First-principles data

Ca2HfO4 (I4/mmm) | r²SCAN | theoretical band gap 4.12 eV
La₃LuSc₂O₉ (P3m1), -2% biaxial strain in the (0001) plane | MS0 | effective mass of electrons 1.70 m0
CaCrCoC₂ (I-4m2), spins parallel | rVV10 (remark: doubtful) | magnetic moment per atom 0.10 μB per atom
AlB2-type CrB₂ | GGA-PBEsol | average volume per atom 7.4 A^3/atom; vs observed: volume = 7.82 Å³/atom (diffraction)
RhCu₁₁ (C2/m) | HSE | theoretical band gap 0.00 eV
36H-SiC | r²SCAN | enthalpy of formation -0.36 eV/atom; vs observed: SiC (β, cubic, F-43m): formation enthalpy = -65.3 kJ/mol, or -0.338 eV/atom (298 K)
InF₃ (R-3c), -0.75% biaxial strain in the (0001) plane | GGA-PBEsol | average volume per atom 14.9 A^3/atom; vs observed: unstrained InF3 (R-3c): volume = 15.19 Å³/atom (diffraction)
Ta₂W₃Ti₂ (R-3m) | DFT-LDA | average DOS within approximately ±0.2 eV of the Fermi level 1.167 states/eV per atom
ScFeC₂ (Amm2), +0.8% biaxial strain in the (001) plane | MACE-MPA-0 (machine-learned potential) | total energy per atom referenced to zero strain 1.307 meV atom⁻¹ | average in-plane normal stress (+ tensile, − compressive) 2.461 GPa
Te (Pm-3m), at 1.5 GPa | PBEsol+D3(BJ) | theoretical band gap 0.00 eV; vs observed: Te (trigonal) at ambient pressure: band gap = 0.33 eV (300 K, direct)
Rb2Sc2Sb2S (I4/mmm) | PET-MAD-S 1.6 (machine-learned potential) | B_0 29 GPa
Ca2CuF8 (C2/m) | HSE | theoretical band gap 1.17 eV